Computed values

| crystal | space group | case | theory | remark | volume [Å³/atom] | measured |
|---|---|---|---|---|---|---|
| Li$_2$SrTa$_2$Te$_7$ | I4/mmm | - | PBEsol | - | 27.2 | - |
| Ge$_4$SSe$_3$ | P4/mmm | - | LDA | - | 20.3 | - |
| In$_2$PSb | P$\bar{4}$m2 | - | r2SCAN | - | 30.2 | - |
| MgAg$_2$ | Cmcm | - | PBE | - | 18.2 | - |
| Fe$_2$RuNi | R$\bar{3}$m | - | PBEsol | - | 11.6 | - |
| TaWN$_2$ | Cm | (001) in-plane biaxial strain of +0.8% | PBEsol | - | 12.1 | - |
| trigonal Mg$_3$Bi$_2$ | - | - | PET-MAD-S 1.6 (machine-learned potential) | - | 28.0 | - |
| InGaPAs | R3m | - | PBE+D3(BJ) | - | 24.5 | - |
| NaO$_2$ | P4$_2$/mnm | - | CHGNet 0.3.0 (machine-learned potential) | - | 14.1 | NaO2 (Pnnm): volume 13.53 Å³/atom (diffraction) |
| GeSi$_7$ | Pmm2 | under 1 GPa pressure | rSCAN | - | 20.2 | - |
| Sn$_5$ZnO$_6$ | P4mm | - | rev-vdW-DF2 | - | 17.8 | - |
| 2H-WSe2 | P63/mmc | -4.5% biaxial strain in the (0001) plane | PBE+D3(BJ) | - | 18.5 | unstrained WSe2 (P63/mmc): volume 20.15 Å³/atom (diffraction) |
| EuCr$_4$Tl$_8$ | I4/mmm | - | PBE+U | - | 24.9 | - |
| In$_3$Ga$_5$TeSe$_7$ | Cm | (100) in-plane biaxial strain of +2.4% | PBE+D3(BJ) | - | 27.9 | - |
| Y$_3$InGa$_3$AlN$_8$ | Pm | - | PET-OMAD-S+D3(BJ) (machine-learned potential) | - | 13.8 | - |
| BaSrZr$_2$O$_6$ | R3m | - | MACE-MPA-0 (machine-learned potential) | - | 15.1 | - |
| TaNbO5 | P2/m | -2.25% uniaxial strain along [010] | PBEsol | - | 16.7 | - |
| InAl$_3$Se$_6$ | Cm | - | PBEsol | - | 23.3 | - |
| MgTe | Fm$\bar{3}$m | - | r2SCAN | - | 26.3 | MgTe (P63mc): volume 33.00 Å³/atom (diffraction) |
| Y$_4$InN$_5$ | R$\bar{3}$m | - | r2SCAN | - | 14.2 | - |
| Co$_3$Pt$_2$Ni$_3$ | P4mm | - | PBEsol | - | 11.7 | - |
| HfPtSe4 | P2/m | - | PET-OMAD-S+D3(BJ) (machine-learned potential) | - | 20.7 | - |
| geikielite (MgTiO$_3$) | R$\bar{3}$ | - | r2SCAN | - | 10.2 | volume 10.25 Å³/atom (diffraction) |
| HfTi$_2$IrSi$_4$ | Pm | (001) in-plane biaxial strain of -1.5% | MACE-MPA-0 (machine-learned potential) | - | 14.8 | - |
| CaCdCo4O8 | F-43m | +2% biaxial strain in the (001) plane | PBE | - | 10.9 | - |
| IrNi$_3$Ge$_2$Si$_2$ | Pm | - | r2SCAN | - | 13.3 | - |
| tetragonal BaTiO3 | P4mm | +1% uniaxial strain along [001] | rigid-ion Morse (force field) | doubtful | 12.9 | unstrained BaTiO3 (P4mm): volume 12.81 Å³/atom (298 K, diffraction) |
| ThAu$_2$ | P6/mmm | under 3 GPa pressure | r²SCAN+SOC | - | 22.1 | ThAu2 (P6/mmm) at ambient pressure: volume 22.06 Å³/atom (diffraction) |
| macedonite (PbTiO$_3$) | - | (110) in-plane biaxial strain of -0.8% | LDA | - | 12.0 | unstrained PbTiO3 (P4mm): volume 12.62 Å³/atom (298 K, diffraction) |
| ScInGa2O6 | R3 | - | PBEsol | - | 10.9 | - |
| Pb$_2$SSe | P4/mmm | ε_[001] = -1%, uniaxial | MACE-MPA-0 (machine-learned potential) | - | 28.6 | - |
| SnGe$_3$SSe$_3$ | Pmm2 | ε_[001] = +1.5%, uniaxial | PET-OMat-S (machine-learned potential) | - | 24.4 | - |